Simulation summary

At the PBE level, Hf substituting for Nb (3-fold site) in Nb4AlC3 [P63/mmc] (4.17% Hf) shows an electronic density of states near the Fermi level (within about 0.4 eV) of 0.274 states/eV per atom. According to WC, Pt substituting for Pd in PdCd3 [Pm-3m] (1 in 8) has an electronic density of states near the Fermi level (within about 0.4 eV) of 0.323 states/eV per atom. At the PBE level, a neutral Ge vacancy in GeSiCSn [P3m1] (36-atom cell) shows an electronic density of states near the Fermi level (within about 0.4 eV) of 0.148 states/eV per atom. At the AM05 level, P(C) in rock-salt titanium carbide (sublattice concentration 1/16) shows an electronic density of states near the Fermi level (within about 0.4 eV) of 0.187 states/eV per atom. According to r2SCAN+D3(BJ)-ATM, orthorhombic HfWO4 [Cmmm] (-1% biaxial strain in the (001) plane, {001} in the parent tetragonal cell) has an electronic density of states near the Fermi level (within about 0.4 eV) of 0.603 states/eV per atom. At the PBEsol level, neutral V(Pt) in cubic YPtCu4 [F-43m] (cell size N_atoms = 24) shows an electronic density of states near the Fermi level (within about 0.4 eV) of 0.458 states/eV per atom. According to r²SCAN, rhombohedral Co3PdGeSi3 [R3] has an electronic density of states near the Fermi level (within about 0.4 eV) of 0.359 states/eV per atom. According to PBEsol, a neutral H interstitial in Pt4GeSi3 [Pm] (32-atom cell) has an electronic density of states near the Fermi level (within about 0.4 eV) of 0.262 states/eV per atom. At the LDA level, hexagonal MgAl3 [P63/mmc] shows an electronic density of states near the Fermi level (within about 0.4 eV) of 0.389 states/eV per atom and an enthalpy of mixing ΔH_mix with respect to pure P63/mmc magnesium and P63/mmc aluminum of -5.947 meV/atom. At the PBEsol level, P(Si) in CsCl-type ruthenium monosilicide [Pm-3m] (sublattice concentration 1/16) shows an electronic density of states near the Fermi level (within about 0.4 eV) of 0.186 states/eV per atom. At the PBE level, Ba(La) (next to 2 C) in tetragonal La6In2CO [P4/mmm] (doped with 8.33% barium) shows an electronic density of states near the Fermi level (within about 0.4 eV) of 0.682 states/eV per atom. At the optB86b-vdW level, Hf2SSe2Te [P3m1] (under +1.2% of biaxial strain in the (0001) plane (on the ordered crystal's own axes)) shows an electronic density of states near the Fermi level (within about 0.4 eV) of 0.169 states/eV per atom. In experiments on Fe3N (P6322), the ordered moment is 2.2 μB (powder, for Fe, 4.2 K, time-of-flight neutron diffraction). At the SCAN level, hexagonal triiron nitride (Fe3N) [P6322] shows an electronic density of states near the Fermi level (within about 0.4 eV) of 0.652 states/eV per atom, an electron spin polarization in an energy window around E_F of -43.79 % and a largest local magnetic moment (spin contribution) of 2.401 Bohr magnetons. According to GFN1-xTB (tight binding), Cl(S) (next to 3 Zr) in hexagonal ZrMoS4 [P-6m2] (doped at 1 in 16, biaxially strained by -1.6% in the (0001) plane) has an electronic density of states near the Fermi level (within about 0.4 eV) of 0.271 states/eV per atom. According to PBEsol, cubic NbCo2 [Fd-3m] has an electronic density of states near the Fermi level (within about 0.4 eV) of 1.509 states/eV per atom. At the SCAN level, Cl(S) in rhombohedral nickel subsulfide (Ni3S2) [R32] (25% Cl doping, -3% biaxial strain in the (0001) plane) shows an electronic density of states near the Fermi level (within about 0.4 eV) of 0.596 states/eV per atom. At the PBEsol level, neutral V(S) in orthorhombic CaYPS [Pmmm] (-1.6% biaxial epitaxial strain on (100) (ordered-phase indexing), 32-atom simulation cell) (remark: doubtful) shows an electronic density of states near the Fermi level (within about 0.4 eV) of 0.187 states/eV per atom. According to r²SCAN, Chevrel-phase Mo6SnS8 (remark: doubtful) has an electronic density of states near the Fermi level (within about 0.4 eV) of 0.473 states/eV per atom. According to PBEsol, O(N) in hexagonal vanadium nitride (VN) [P63/mmc] (doped with 5.56% oxygen) has an electronic density of states near the Fermi level (within about 0.4 eV) of 0.378 states/eV per atom. At the MS2 level, neutral V(Bi) (4-fold site) in cubic Bi13O20 [I23] (cell size N_atoms = 33) (remark: doubtful: the average over energy may be far from the value at the Fermi level itself, and can even change the other way) shows an electronic density of states near the Fermi level (within about 0.4 eV) of 0.428 states/eV per atom. At the PBE level, Se substituting for Br in Be2YN2Br [P-6m2] (1 in 4) (remark: doubtful: the average over energy may be far from the value at the Fermi level itself, and can even change the other way) shows an electronic density of states near the Fermi level (within about 0.4 eV) of 0.259 states/eV per atom. At the PBE level, neutral V(Ba) in tetragonal BaNi2P4 [I4/mmm] (cell size N_atoms = 28) shows an electronic density of states near the Fermi level (within about 0.4 eV) of 0.431 states/eV per atom. According to r²SCAN, L10 CuPd [P4/mmm] (remark: doubtful) has an electronic density of states near the Fermi level (within about 0.4 eV) of 0.600 states/eV per atom. According to PBEsol, Ni(Ir) in trigonal IrCo2 [P-3m1] (25% Ni doping, -0.8% biaxial strain in the (0001) plane) has an electronic density of states near the Fermi level (within about 0.4 eV) of 1.121 states/eV per atom, an electron spin polarization in an energy window around E_F of -26.20 %, a net spin magnetic moment per cell of 13.67 Bohr magnetons and a largest local magnetic moment (spin contribution) of 1.687 Bohr magnetons.